Computed values

Crystal & Symmetry & System & Method & Remark & Result & observed \\
\hline
GaB3N2As2 & Pmm2 & - & SevenNet-0 (machine-learned potential) & doubtful: it includes the strain energy of another functional's geometry & formation enthalpy 0.1 eV per atom & - \\
RuCoAl2 & P4/mmm & - & DFT-PBEsol & - & unit-cell edge length a 2.911 angstrom; cell parameter along the c axis 5.802 angstrom; crystallographic density Dx 7.229 g cm⁻³; average nearest-neighbor distance ⟨dNN⟩ 2.504 angstrom; shortest Al–neighbor distance in the first coordination shell 2.490 angstrom; longest Al bond length in the first coordination shell 3.000 angstrom & - \\
rhombohedral Al2O3 & No. 148 & - & PBE+D3(BJ) & doubtful: it includes the strain energy of another functional's geometry & energy relative to the C2/m phase 43.61 meV/atom & - \\
MoReSe4 & - & sheet, +2.25% uniaxial strain along a shortest lattice vector & WC & - & computed VBM–CBM gap 0.0 eV & - \\
monoclinic NbTaO5 & No. 6 & -1.5% [001] uniaxial strain & DFT-PBE & - & unit-cell edge length a 3.881 angstrom; lattice constant b 3.877 angstrom; cell parameter along the c axis 6.736 angstrom; crystallographic density Dx 5.978 g cm⁻³; average nearest-neighbor distance ⟨dNN⟩ 1.929 angstrom; shortest Nb–neighbor distance in the first coordination shell 1.872 angstrom & - \\
WMoO6 & P4/nmm & +0.5% biaxial strain in the (110) plane & PET-MAD-S 1.6 (machine-learned potential) & - & lowest zone-center optical phonon frequency (negative if imaginary) -194.7 cm^-1 & - \\
hexagonal VNb2N3 & No. 187 & +1.2% equibiaxial strain in (0001) & CHGNet 0.3.0 (machine-learned potential) & - & mean atomic volume 10 Å³ per atom & - \\
B2 MgTm & No. 221 & - & RPBE & - & average DOS within approximately ±0.2 eV of the Fermi level 3.982 states/eV per atom; Fermi-surface average of vF 0.928 10⁵ m/s; electron spin polarization in an energy window around EF -76.48 %; maximum site-projected spin moment 1.570 μB & - \\
B2 FeCo & No. 221 & +0.8% [001] uniaxial strain & DFT-PBE & - & average DOS within approximately ±0.2 eV of the Fermi level 0.680 states/eV per atom; Fermi-surface average of vF 3.996 10⁵ m/s; electron spin polarization in an energy window around EF -53.92 %; maximum site-projected spin moment 2.804 μB; E_strained − E_unstrained 0.424 meV/atom; σ (uniaxial, tension positive) 1.457 GPa & unstrained FeCo (Pm-3m): ordered moment 2.9 μB (for Fe, ordered alloy, neutron diffraction and magnetometer) \\
trigonal Mo2Se3Te & No. 156 & - & DFT (LDA) & - & mean atomic volume 20 Å³ per atom & - \\
tetragonal GeSi7 & No. 115 & - & GFN1-xTB (tight binding) & - & computed smallest valence-to-conduction band gap at the same k-point 0.502 eV & - \\
W3GaC & Pm-3m & on the lattice of Mn3GaC & DFT-PBEsol & - & average DOS within approximately ±0.2 eV of the Fermi level 0.450 states/eV per atom; Drude ħω_p (rms average over x, y and z) 6.178 eV; (ρλ)_avg over directions 8.172 10⁻¹⁶ Ω m² & - \\
MnRh2Lu & Fm-3m & - & DFT-PBE & - & magnetic moment 1.1 μ_B/atom & - \\
tetragonal MoMgSr2O6 & No. 87 & uniaxially strained by +2.4% along [100], zero transverse strain & PET-OMat-S (machine-learned potential) & - & E_strained − E_unstrained 4.817 meV/atom; σ (uniaxial, tension positive) 4.941 GPa & - \\
CuCd2ZnO4 & P3m1 & - & PW91 & - & average DOS within approximately ±0.2 eV of the Fermi level 0.473 states/eV per atom & - \\
orthorhombic Al3Ga3P4As2 & No. 25 & - & GW (G0W0 from PBE) & - & computed smallest valence-to-conduction band gap at the same k-point 2.160 eV & - \\
orthorhombic LiCs2SbBr6 & No. 38 & - & PET-MAD-S 1.6 (machine-learned potential) & - & polycrystalline shear modulus in the Voigt-Reuss-Hill approximation 7.43 GPa; VRH Young's modulus 18.81 GPa & - \\
SiV2MoO10 & - & sheet, +1.5% uniaxial strain in its plane, at right angles to a shortest lattice vector & DFT (LDA) & - & CBM depth below vacuum 6.6 eV & - \\
cubic perovskite BiKO3 & - & - & DFT-PBEsol & - & crystallographic density Dx 6.550 g cm⁻³; average nearest-neighbor distance ⟨dNN⟩ 2.284 angstrom; unit-cell edge length a 4.218 angstrom; avg. NN distance at the K site (12 neighbors) 2.983 angstrom & a = 4.229 Å (cubic perovskite, high-pressure synthesised) \\
monoclinic Ge3C2 & No. 8 & +1.5% equibiaxial strain in (001) & GFN1-xTB (tight binding) & doubtful: it relaxed to a cell whose proportions differ from the given one's by over 8% & mean atomic volume 15 Å³ per atom & - \\
monoclinic Mn2CaF10 & No. 5 & - & PBE+U & - & magnetic moment 0.5 μ_B/atom & - \\
MoSeTe & - & two-dimensional structure, uniaxially strained by -1.5% along a shortest lattice vector & DFT-PBE & doubtful & CBM depth below vacuum 3.4 eV & - \\
monoclinic V4FeCuO12 & No. 5 & - & PBE+U & - & magnetic moment 0.3 μ_B/atom & - \\
rhombohedral ScLa3O6 & No. 146 & - & MACE-MPA-0 (machine-learned potential) & - & polycrystalline shear modulus in the Voigt-Reuss-Hill approximation 43.63 GPa; VRH Young's modulus 113.4 GPa; C11 175.6 GPa; C12 76.89 GPa; C13 48.85 GPa; C33 157.0 GPa & - \\
rock-salt NbN & - & - & DFT (r2SCAN) & - & mean atomic volume 11 Å³ per atom & volume 10.57 Å³/atom (diffraction) \\
rhombohedral Nb3Ti2N5 & No. 166 & +0.5% equibiaxial strain in (11-20) & MACE-MPA-0 (machine-learned potential) & - & E_strained − E_unstrained 0.711 meV/atom; average in-plane stress (σxx + σyy)/2 (tensile > 0) 2.193 GPa & - \\
51R-SiC & No. 160 & - & DFT (r2SCAN) & - & computed VBM–CBM gap 2.4 eV & SiC (6H, P63mc): band gap 3.02 eV \\
Ba2OCl2 & Cmmm & - & HSE06@PBE & - & computed VBM–CBM gap 4.6 eV & - \\
diamond-cubic Ge & No. 227 & - & GFN1-xTB (tight binding) & - & empirical Vickers hardness estimate 5.090 GPa; isotropic aggregate VP 4.808 km s⁻¹; vt (polycrystal) 2.611 km s⁻¹; Debye temperature from elastic constants 299.1 K & microindentation hardness 800 kgf/mm² (single crystal), longitudinal speed of sound 5.32 km/s, transverse speed of sound 3.1 km/s (293 K), Debye temperature 374 K (diamond, 300 K) \\
Fe2IrPtNi4 & Pmm2 & - & PET-OMat-S (machine-learned potential) & without LO-TO splitting & highest-frequency Γ mode without LO–TO splitting 256 cm^-1 & - \\
monoclinic SnHfCd4O8 & No. 10 & -1% equibiaxial strain in (010) & DFT-PBE & - & computed smallest valence-to-conduction band gap at the same k-point 0.943 eV & - \\
orthorhombic Sn4Pt & No. 68 & - & AM05 & - & mean atomic volume 23 Å³ per atom & volume 23.39 Å³/atom (diffraction) \\